Calculated properties

MnOF [P$\bar{4}$2$_{1}$m, tetragonal] | r2SCAN+U | largest atomic moment 3.52 μB | magnetisation 1.42 T | lead of parallel spins over the best other order 39.9 meV per magnetic atom
Ta$_{2}$CoO$_{7}$ [P1, triclinic] | r2SCAN+U+rVV10 | formation energy -2.36 eV per atom
Fe$_{6}$H [C2/m, monoclinic] | r2SCAN meta-GGA | shear modulus 66 GPa | Young's modulus 175 GPa
Ga$_{3}$Nb$_{5}$ [I4/mcm, tetragonal] | r2SCAN meta-GGA | bulk modulus 176 GPa
FeIn2Se4 [I-42m] | r2SCAN+rVV10 | formation energy -0.58 eV per atom
ZnNaSb [P4/nmm, tetragonal] | r2SCAN+rVV10 | volume 23.8 Å³ per atom; vs lab value: volume 24.61 Å³/atom (diffraction)
AlPO$_{4}$ [P6$_{4}$22, hexagonal] | r2SCAN meta-GGA | formation energy -2.85 eV per atom; vs lab value: AlPO4 (hexagonal, P3121): formation enthalpy -1734 kJ/mol (298.15 K)
YBaGe$_{2}$ [C2/m, monoclinic] | r2SCAN meta-GGA | magnetic moment 0.00 μB per atom